DFT results

α-trisilicon tetranitride, Ga<sub>Si</sub> (site 2 of 2), 1 in 12 by DFT (PBEsol) → lattice constant a 7.873 Å, lattice constant c 5.634 Å, mean distance from the doped site to its 4 nearest neighbours 1.876 Å, change in volume per atom 2.253 %
SSeSn [Imma], (1 1 0) facet, 8.1 Å film by PBE+D3(BJ) → theoretical band gap 0.7 eV; vs experimental value: SSeSn (alloy, P-3m1): band gap = 1.59 eV (nanostructure, diffuse reflectance)
Sc<sub>2</sub>AlN<sub>3</sub> (scandium aluminum nitride) [Cmc2<sub>1</sub>], (1 0 0) facet, 10.6 Å film by DFT (LDA) → ionization energy 3.0 eV
SrSnP (strontium tin phosphide), (100) film, about 9 Å thick (on the ordered crystal's own axes), with Ga for the outermost Sn by PBE+SOC → density of states within about 0.2 eV of the Fermi level 0.248 states/eV per atom